Computed values

With PBEsol, we obtain for AgLaTe2 (space group R-3m) a bulk modulus of 52 GPa.

With r²SCAN, we obtain for Mg2Hg3Se3Te2 (space group R3m) (remark: without LO-TO splitting) a highest-frequency Γ mode without LO–TO splitting of 306 cm^-1.

Calculations on the rubidium indium scandium sulfide Rb$_2$InScS$_4$ (space group P2/m, no. 10) with optB88-vdW yield an average volume per atom of 25 Å³ per atom.

Calculations on CClN (space group Pmmn) (at 3 GPa) with LDA yield a frequency of the lowest Γ-point optical mode (negative values denote imaginary frequencies) of 107.0 cm^-1.

With HSE06, we obtain for BiLa$_2$O$_2$PPd$_2$ (space group P4mm, no. 99) (at 2.5 GPa) a calculated E$_{gap}$ of 0.0 eV.

With PBEsol, we obtain for Pb2O3 (space group R-3) a static dielectric constant κ of 19. As measured, Pb2O3 (P21/c) has a static permittivity of 15 (powder, 300 K, dielectric measurement).

With MACE-MPA-0 (machine-learned potential), we obtain for TiNi$_5$ intermetallic (space group Cmmm, no. 65) (remark: without LO-TO splitting) a highest-frequency Γ mode without LO–TO splitting of 256 cm^-1.

With LDA, we obtain for Mg$_3$AuCu$_2$ intermetallic (space group P-3m1, no. 164) an electronic DOS in a window of about ±0.2 eV centered on the Fermi energy of 0.297 states/eV per atom.

With DD-RSH-CAM, we obtain for the cadmium hafnium fluoride CdHfF$_6$ (space group Fm-3m, no. 225) a calculated smallest direct gap of 13.19 eV.

Calculations on LiAg intermetallic (space group R-3m, no. 166) with LDA yield an average volume per atom of 15 Å³ per atom. In the lab, LiAg (Pm-3m) shows a volume of 15.90 Å³/atom (diffraction).

Calculations on AlGaHgS$_3$Se (space group P1, no. 1) with PBEsol yield a harmonic mean of the directional hole effective masses of 0.388 m_0, a polycrystalline shear modulus in the Voigt-Reuss-Hill approximation of 22.16 GPa, a modulus of elasticity (Hill average) of 56.16 GPa, a Poisson's ratio from the Hill-averaged bulk and shear moduli of 0.267 and a longitudinal wave speed c$_L$ in a polycrystal of 3.777 km s⁻¹.

Calculations on the tantalum niobium vanadium nitride Ta$_4$NbVN$_6$ (space group P-6, no. 174) with PBEsol yield a bulk modulus of 314 GPa.

Calculations on rock salt barium monoxide (space group Fm-3m, no. 225) with r²SCAN yield a lattice parameter a of 5.544 Å, a density of 5.977 g cm⁻³, a mean nearest-neighbour (NN) spacing of 2.772 Å, a minimum first-shell distance around Ba of 2.772 Å and a d$_{max}$ from Ba to its first coordination shell of 2.772 Å. In experiments on it, a = 5.53 Å (rock salt) and the density is 5.992 g/cm³ (cubic, single crystal, 298 K).

Calculations on Fe2Si (space group P-3m1) (+1.5% shear strain between [0001] and [11-20]) with r²SCAN (remark: doubtful) yield a magnetic moment per atom of 0.7 μ_B/atom.

With PET-OMAD-S (machine-learned potential), we obtain for iron monoboride (FeB) (space group P-6m2, no. 187) (remark: without LO-TO splitting) a highest-frequency Γ mode without LO–TO splitting of 652 cm^-1.

Calculations on CuSeTeY (space group R-3m, no. 166) (at the lattice parameters of LaCuSeTe) with PBEsol (remark: without LO-TO splitting) yield a highest-frequency Γ mode without LO–TO splitting of 180 cm^-1.

Calculations on LiNOZr (space group Pmmn, no. 59) with DD-PBE0 yield a calculated E$_{gap}$ of 2.9 eV.

With PBEsol, we obtain for Ti$_6$InPb intermetallic (space group Pm-3, no. 200) a formation energy from the elements of -0.1 eV per atom.

Calculations on C$_5$HfSi$_2$W$_2$ (space group R3m, no. 160) with HSE06 (remark: doubtful: the average over energy may be far from the value at the Fermi level itself, and can even change the other way) yield an electronic DOS in a window of about ±0.2 eV centered on the Fermi energy of 0.245 states/eV per atom.

Calculations on W$_2$Mo$_4$RuCu intermetallic (space group Pmmm, no. 47) with vdW-DF2 yield an electronic DOS in a window of about ±0.2 eV centered on the Fermi energy of 1.113 states/eV per atom.

Calculations on Li2RaPbSe4 (space group I-42m) with MS0 yield a m$_e$* of 0.45 m_0.

Calculations on the lead germanide Pb$_2$Ge$_3$ (space group C2/m, no. 12) (at the lattice parameters of Sn$_2$Ge$_3$) with revTPSS yield an electronic DOS in a window of about ±0.2 eV centered on the Fermi energy of 0.132 states/eV per atom.

With PBEsol, we obtain for AgBS$_2$ (space group C2/m, no. 12) (at the lattice parameters of AgBSe$_2$) an electronic DOS in a window of about ±0.2 eV centered on the Fermi energy of 0.413 states/eV per atom.

Calculations on Cd3Hg2Te5 (space group I-4m2) with PBEsol0+SOC yield a calculated smallest direct gap of 1.055 eV.